DFT results

r²SCAN gives a neutral Zn vacancy defect in ZnCu2SiSe2Te2 (Fmm2) (32-atom cell) a calculated largest spacing between adjacent energy levels near the Fermi level of 0.419 eV and a calculated HOMO-LUMO energy gap ΔEHL of 0.000 eV.

r²SCAN gives Zn2PBr (P-4m2) a calculated largest spacing between adjacent energy levels near the Fermi level of 1.967 eV and a calculated HOMO-LUMO energy gap ΔEHL of 1.967 eV.

HSE06 predicts that Cu3Y3Sb4 (I-43d) has a calculated largest spacing between adjacent energy levels near the Fermi level of 0.645 eV and a calculated HOMO-LUMO energy gap ΔEHL of 0.645 eV.

HSE06+D3(BJ) predicts that a neutral S vacancy defect (site 2 of 5) in Sn3Ti2S10 (P-3m1) (45-atom cell) has a calculated largest spacing between adjacent energy levels near the Fermi level of 0.917 eV and a calculated HOMO-LUMO energy gap ΔEHL of 0.917 eV.

HSE06+D3(BJ) predicts that a neutral S interstitial in ZrSn4S7Se3 (P3m1) (45-atom cell) has a calculated largest spacing between adjacent energy levels near the Fermi level of 1.263 eV and a calculated HOMO-LUMO energy gap ΔEHL of 1.263 eV.

HSE06 predicts that a neutral Br vacancy defect (2-fold site) in SnBr2 (Pnma) (24-atom cell) has a calculated largest spacing between adjacent energy levels near the Fermi level of 1.584 eV, a calculated HOMO-LUMO energy gap ΔEHL of 0.929 eV, a net magnetic moment of the simulation cell (spin only) of 1 μ_B and a maximum spin magnetic moment on a single atom of 0.182 μ_B. In the lab, undoped SnBr2 (Pnma) shows a band gap of 3.4 eV (powder, 300 K, diffuse reflectance).

DSH predicts that Mg incorporated on the Zn sublattice (site 2 of 2) in Sn2Zn3O7 (Cmc2_1) (1 in 12) has a calculated largest spacing between adjacent energy levels near the Fermi level of 4.176 eV and a calculated HOMO-LUMO energy gap ΔEHL of 4.176 eV.

PBEsol predicts that Ge incorporated on the P sublattice (site 1 of 6) in AlInP2 (Cm) (1 in 18) has a calculated largest spacing between adjacent energy levels near the Fermi level of 0.973 eV and a calculated HOMO-LUMO energy gap ΔEHL of 0.000 eV. When Al0.5In0.5P (alloy, F-43m) is measured, the smallest direct gap is 2.61 eV (film, 6e+17 carriers per cm³, p-type cladding layer in laser structure, photoreflectance).

DD-r2SCANH gives Ge incorporated on the Zn sublattice in rock-salt ZnO (1 in 16) (remark: doubtful) a calculated largest spacing between adjacent energy levels near the Fermi level of 1.583 eV. As measured, undoped ZnO (P63mc) has a band gap of 3.28 eV (powder, 300 K, photoluminescence).

LDA gives Ge incorporated on the N sublattice (site 5 of 6) in BaN6 (P2_1/m) (1 in 48) (remark: doubtful) a calculated largest spacing between adjacent energy levels near the Fermi level of 2.638 eV.

HSE06 predicts that a neutral Al vacancy (site 5 of 8) in Al8As7Sb (Cm) (32-atom cell) has a calculated largest spacing between adjacent energy levels near the Fermi level of 1.431 eV and a calculated HOMO-LUMO energy gap ΔEHL of 0.000 eV.

HSE06 predicts that Li substituting for Cd (site 1 of 3) in Cd3Zn5Se4Te4 (Cm) (1 in 9) (remark: doubtful: the run may have ended in a false, metastable or unconverged electronic or spin state) has a calculated largest spacing between adjacent energy levels near the Fermi level of 0.734 eV, a calculated HOMO-LUMO energy gap ΔEHL of 0.000 eV, a net magnetic moment of the simulation cell (spin only) of 0.000 μ_B and a maximum spin magnetic moment on a single atom of 0.061 μ_B.

mTASK predicts that S incorporated on the P sublattice in Mg3Rb2GeP4 (C222) (1 in 16) has a calculated largest spacing between adjacent energy levels near the Fermi level of 0.982 eV and a calculated HOMO-LUMO energy gap ΔEHL of 0.982 eV.

LDA predicts that Pb incorporated on the Y sublattice (site 2 of 2) in SnMnY2O6 (R3) (1 in 8) has a calculated largest spacing between adjacent energy levels near the Fermi level of 1.170 eV and a calculated HOMO-LUMO energy gap ΔEHL of 0.000 eV.

PBEsol gives Ag incorporated on the Cu sublattice (site 1 of 2) in AlInCu2O4 (Pmma) (1 in 8) a calculated largest spacing between adjacent energy levels near the Fermi level of 0.841 eV and a calculated HOMO-LUMO energy gap ΔEHL of 0.841 eV.

EV93 gives Ge2N2O (Cmc2_1) a calculated largest spacing between adjacent energy levels near the Fermi level of 3.286 eV and a calculated HOMO-LUMO energy gap ΔEHL of 3.286 eV.